Computed values

| Crystal | Symmetry | System | Theory | Remark | Result | observed |
|---|---|---|---|---|---|---|
| vacancy-ordered double perovskite PtCs2Br6 | - | (110) facet, t_film = 7.5 Å | PBE0@PBE | - | electron affinity χ 4.18 eV | - |
| AlIr | R-3m | neutral H interstitial, 32-atom cell | LAK | - | density of states within about 0.4 eV of the Fermi energy 0.456 states/eV per atom | - |
| VSe2 | P-3m1 | neutral B_i, +1.5% biaxial (0001) strain, 24-atom supercell, V-rich conditions | PBE+D3(BJ) | - | defect formation enthalpy ΔHf 1.00 eV | - |
| BiSi15 | P1 | middle pair | PET-OMAD-S (machine-learned potential) | doubtful: the cells may differ in a second way, such as a distortion that only some of them made, so their differences needn't come from the stated change | E(pair) − E(isolated defects) 0.489 eV | - |
| Si5C2Ge3 | Imm2 | (100) surface, 7.0 Å film | DFT-PBEsol | - | computed band gap 0.00 eV | - |
| HgCdSeTe | R3m | - | MACE-MPA-0+D3(BJ) (machine-learned potential) | - | E_form -0.31 eV per atom | - |
| HgCdTe2 | Pmn2_1 | (100) facet, t_film = 9.2 Å | PBEsol+D3 | - | electron affinity χ 3.65 eV | - |
| Cd4S2SeTe | Cm | (010) facet, t_film = 8.6 Å | DFT-PBEsol | - | surface formation energy 0.28 J/m² | - |
| Sc4InN5 | R-3m | neutral N interstitial, 30-atom cell | vdW-DF-C09 | doubtful: the moment doesn't fit the electron count, so bands are partly filled on this k-mesh | total spin magnetic moment of the cell 0.756 μB; largest local magnetic moment (spin contribution) 0.188 μB | - |
| WTi | Cmmm | - | DFT-PBEsol | - | density of states within about 0.2 eV of the Fermi energy 1.349 states/eV per atom; mean Fermi velocity ⟨vF⟩ 4.147 10⁵ m/s | - |
| Tl3ClBr2 | P-6m2 | Zn_Tl (next to 6 Br), -2.4% biaxial strain in the (0001) plane (indexed on the ordered cell), 1 in 12 | AM05 | - | computed widest band gap in the vicinity of the Fermi level 2.314 eV; computed energy gap between occupied and unoccupied states 0.000 eV | - |
| GeSiP2 | Cm | (010) facet, t_film = 3.5 Å | BLYP | doubtful: it includes the strain energy of another functional's geometry | surface formation energy 0.01 J/m² | - |
| ilmenite SnZnO3 | - | (0001) facet, t_film = 9.5 Å | PBE0@PBE | - | computed band gap 4.41 eV | bulk SnZnO3 (R-3): band gap = 3.7 eV (powder, optical absorption) |
| Li4NH | C2/c | O_N, sublattice concentration 1/4 | SevenNet-0 (machine-learned potential) | - | substitution energy E_sub -3.70 eV | - |
| ε-In2S3 | - | (0001) facet, t_film = 11.7 Å | PBE+D3(BJ) | - | electron affinity χ 5.97 eV | - |
| monoclinic NbTe2 | C2/m | neutral Te vacancy (site 2 of 3), 27-atom cell, Nb-rich | DFT-PBE | doubtful: it includes the strain energy of another functional's geometry | defect formation enthalpy ΔHf 1.26 eV | - |
| InGa2P3 | Cm | Sn substituting for P (next to 3 Ga and 1 In), under -3.6% of biaxial strain in the (11-20) plane ({110} on the underlying cubic axes), 1 in 12 | DFT-PBEsol | doubtful: it includes the strain energy of another functional's geometry | substitution energy E_sub 2.01 eV | - |
| Ge2BiSb3Te8 | Pm | - | PET-MAD-S 1.6 (machine-learned potential) | doubtful: it includes the strain energy of another functional's geometry | E_form -0.12 eV per atom | - |
| Pt3Se4S2 | R3 | - | DFT-PBE | - | density of states within about 0.4 eV of the Fermi energy 0.206 states/eV per atom | - |
| TiHfSi2 | P2_1/m | (010) facet, t_film = 5.6 Å | DFT-PBE | - | workfunction 3.94 eV | - |
| Si6C5Ge | P31m | neutral Va_Si (site 3 of 3), 36 atoms per supercell | DFT-r2SCAN | - | average nearest-neighbor outward relaxation at the defect site 0.059 Å; maximum atomic displacement in the host lattice 1.825 Å | - |
| AgO4I | I-42m | (100) surface, 7.8 Å film | DFT-r2SCAN | - | E_vac − E_VBM 6.73 eV | - |
| Bi2Sb2SeTe5 | Cm | - | PBE+D3(BJ) | - | average spacing between neighboring layers 9.961 Å | - |
| YLaTe6 | - | neutral Va_Te (next to 4 Te and 2 Y) in a sheet, 32-atom simulation cell, with respect to the elemental phases | AM05 | doubtful: it includes the strain energy of another functional's geometry | defect formation enthalpy ΔHf 0.53 eV | - |